Computed values

YCuF<sub>2</sub>Cl<sub>2</sub> (P4mm) / r2SCAN+rVV10 / ΔH<sub>f</sub>: -2.60 eV/atom
Li<sub>2</sub>HfWO<sub>6</sub> (R3) / DFT-PBE / ΔH<sub>f</sub>: -2.60 eV/atom
Sc<sub>2</sub>Hf<sub>3</sub>C<sub>4</sub>P (R3m) / PET-MAD-S 1.6 (machine-learned potential) / ΔH<sub>f</sub>: -1.03 eV/atom
SnPtS4 (C2/m) / PBE+D3(BJ) / ΔH<sub>f</sub>: -0.50 eV/atom
HfSe<sub>2</sub> (Fm-3m) / DFT-PBEsol / ΔH<sub>f</sub>: -0.96 eV/atom
ScMnCo (Imma) / optB88-vdW (remark: not the ground state; doubtful: it includes the strain energy of another functional's geometry) / ΔH<sub>f</sub>: -0.32 eV/atom
MgSnSb2 (R3m) / DFT-PBE / ΔH<sub>f</sub>: -0.10 eV/atom
Eu2CoSn2O7 (P-421m) / PBE+U / ΔH<sub>f</sub>: -2.25 eV/atom
Sr<sub>3</sub>HfZr<sub>2</sub>O<sub>9</sub> (P4/mmm) / DFT (LDA) (remark: doubtful: it includes the strain energy of another functional's geometry) / ΔH<sub>f</sub>: -3.79 eV/atom
TaNbMoP<sub>3</sub> (Amm2) / DFT-PBEsol / ΔH<sub>f</sub>: -0.95 eV/atom
CeRhAg<sub>2</sub>In<sub>3</sub> (P-4m2) / DFT-PBEsol / ΔH<sub>f</sub>: -0.18 eV/atom
InBPSb (Pmm2) / PET-MAD-S 1.6 (machine-learned potential) / ΔH<sub>f</sub>: 0.13 eV/atom
VPt2NiSi2 (Pmc21) / SevenNet-0 (machine-learned potential) / ΔH<sub>f</sub>: -0.59 eV/atom
β-LiAl (Fd-3m) / DFT-r2SCAN / ΔH<sub>f</sub>: -0.21 eV/atom [measured: formation enthalpy -0.252 eV/atom (experimental value quoted from Barin's thermochemical tables)]
VMn2Al (Pm-3m) / MACE-MPA-0 (machine-learned potential) / ΔH<sub>f</sub>: -0.33 eV/atom
cubic CsPbBr<sub>3</sub> / DFT-PBEsol / ΔH<sub>f</sub>: -1.41 eV/atom
CoNiGeSi (Pm) / PET-OMat-S (machine-learned potential) / ΔH<sub>f</sub>: -0.37 eV/atom
Hg<sub>2</sub>ZnCd<sub>3</sub>SSe<sub>5</sub> (P3m1) / LAK (remark: doubtful: it includes the strain energy of another functional's geometry) / ΔH<sub>f</sub>: -0.57 eV/atom
B2 TiZn / AM05 / ΔH<sub>f</sub>: -0.19 eV/atom
YSc<sub>2</sub>AlN<sub>4</sub> (Cmme) / PET-OMAD-S (machine-learned potential) / ΔH<sub>f</sub>: -1.66 eV/atom
PtNiV<sub>2</sub>O<sub>6</sub> (Pbam) / PBE+U / ΔH<sub>f</sub>: -1.84 eV/atom
Mg<sub>6</sub>ZnSe<sub>7</sub> (R-3m) / DFT-PBE / ΔH<sub>f</sub>: -1.11 eV/atom
CdF<sub>2</sub> (P-3m1) / SevenNet-l3i5+D3(BJ) (machine-learned potential) / ΔH<sub>f</sub>: -2.19 eV/atom [measured: CdF2 (Fm-3m): formation enthalpy -700 kJ/mol (298 K, thermochemical tables)]
InBNP (P3m1) / rev-vdW-DF2 / ΔH<sub>f</sub>: 0.21 eV/atom